Computed values

According to MS2, beta-Mg$_2$Si has a volume of 21.0 Å³ per atom. In experiments on it, the volume is 21.34 Å³/atom (diffraction).

According to PET-OMAD-S+D3(BJ) (machine-learned potential), ordered Ga$_{0.5}$Al$_{0.5}$As [P3m1, No. 156] (+0.75% equibiaxial strain in (0001)) has a volume of 22.4 Å³ per atom.

At the PBE+D3(BJ) level, SnSbF [P-6m2] (at 2 GPa) shows a volume of 19.9 Å³ per atom.

At the DFT-PBEsol level, Cr3 Mn1 Se4 [P2/m, No. 10] (remark: not the ground state) shows a volume of 17.3 Å³ per atom.

According to DFT-PBE, C1 Cr3 P3 V2 [P6$_3$/mcm, No. 193] has a volume of 11.1 Å³ per atom.

According to DFT (r2SCAN), Ge2 Pb1 Si1 [P3m1, No. 156] (under uniaxial strain of -1.5% in the [0001] direction) has a volume of 26.0 Å³ per atom.

At the DFT-PBEsol level, ordered Sc$_{0.75}$Ga$_{0.25}$N [P4/mmm, No. 123] shows a volume of 10.8 Å³ per atom.

According to SevenNet-l3i5 (machine-learned potential), Al2SnO5 [P-1] (+0.8% biaxial strain in the (001) plane) has a volume of 11.0 Å³ per atom.

According to DFT-PBEsol, C2 Si1 Zr1 [P6$_3$mc, No. 186] has a volume of 13.2 Å³ per atom.

At the DFT-PBEsol level, spinel CdRh$_2$O$_4$ shows a volume of 12.1 Å³ per atom.

According to DFT-PBE, GaInN2 [P4/mmm] (at 3 GPa) has a volume of 11.4 Å³ per atom.

At the SevenNet-l3i5 (machine-learned potential) level, Zn6MnO8 [Fm-3m] shows a volume of 10.6 Å³ per atom.

At the DFT-PBE level, Mn1 Se4 Y2 [Fd-3m, No. 227] shows a volume of 27.9 Å³ per atom.

According to MACE-MPA-0 (machine-learned potential), Ag3Cu3AlSn [Pm] (+1.2% biaxial strain in the (001) plane) has a volume of 16.0 Å³ per atom.

According to PBE+D3(BJ), ordered W$_{0.25}$Mo$_{0.75}$S$_2$ [Pmm2, No. 25] (+1.2% equibiaxial strain in (010)) has a volume of 17.6 Å³ per atom.

At the DFT-PBE level, Fe3Pt2 [P4/mmm] shows a volume of 13.6 Å³ per atom.

According to DFT (r2SCAN), ordered NiGe$_{0.5}$Si$_{0.5}$ [Pmm2, No. 25] (under uniaxial strain of +1% in the [100] direction) has a volume of 12.2 Å³ per atom.

At the DFT-PBE level, B6 Ca1 [Pm-3m, No. 221] shows a volume of 10.2 Å³ per atom. When B6 Ca1 (Pm-3m) is measured, the volume is 10.21 Å³/atom (diffraction).

At the DFT (r2SCAN) level, ordered Hf$_{0.25}$Ti$_{0.25}$Zr$_{0.5}$O$_2$ [I-42m, No. 121] (+2.25% equibiaxial strain in (001)) shows a volume of 11.4 Å³ per atom.

According to DFT (LDA), C1 Hf1 N4 Zr4 [R-3m, No. 166] (+2% equibiaxial strain in (11-20)) has a volume of 12.0 Å³ per atom.

According to DFT-PBE, ordered YSc$_{0.5}$In$_{0.5}$N$_2$ [R-3m, No. 166] (+2% equibiaxial strain in (10-10)) has a volume of 13.9 Å³ per atom.

According to MACE-MPA-0 (machine-learned potential), Mo1 N2 Zr1 [P-6m2, No. 187] (remark: doubtful: it relaxed to a cell whose proportions differ from the given one's by over 8%) has a volume of 11.2 Å³ per atom.

At the r²SCAN+D3(BJ) level, Hf1 S8 Sn3 [C2/m, No. 12] (+1% equibiaxial strain in (100)) shows a volume of 23.2 Å³ per atom.

At the DFT-PBE level, cubic vacancy-ordered double perovskite Rb$_2$SnI$_6$ (+1.2% equibiaxial strain in (001)) shows a volume of 47.0 Å³ per atom. In the lab, unstrained Rb2SnI6 (Fm-3m) shows a volume of 43.36 Å³/atom (diffraction).

According to SevenNet-0 (machine-learned potential), B1 N6 Sc2 Y3 [Cm, No. 8] has a volume of 13.0 Å³ per atom.

According to PET-OMAD-S (machine-learned potential), ordered Ga$_{0.5}$Al$_{0.5}$Sb [C2/m, No. 12] (-1% equibiaxial strain in (001)) has a volume of 22.5 Å³ per atom.

According to PET-OMAD-S (machine-learned potential), Ni1 Pt1 Si2 [Pmc2$_1$, No. 26] (under uniaxial strain of -4.5% in the [001] direction) has a volume of 13.1 Å³ per atom.

At the PET-OMat-S (machine-learned potential) level, Au1 Ni3 [Fm-3m, No. 225] shows a volume of 12.6 Å³ per atom.

According to PET-MAD-S 1.6 (machine-learned potential), KBiO2 [R-3m] has a volume of 17.4 Å³ per atom. Experimentally, KBiO2 (C2/c) has a volume of 18.92 Å³/atom (diffraction).

According to r²SCAN+D3(BJ), Bi1 I1 [P6$_3$/mmc, No. 194] has a volume of 46.1 Å³ per atom. When Bi1 I1 (C2/m) is measured, the volume is 39.31 Å³/atom (diffraction).

According to PET-MAD-S 1.6+D3(BJ) (machine-learned potential), Rb2PdC2 [P-3m1] has a volume of 25.6 Å³ per atom. When Rb2PdC2 (P-3m1) is measured, the volume is 26.30 Å³/atom (diffraction).

At the DFT-PBEsol level, Hf1 N3 Zr2 [I4/mmm, No. 139] (under uniaxial strain of +0.8% in the [001] direction) shows a volume of 11.7 Å³ per atom.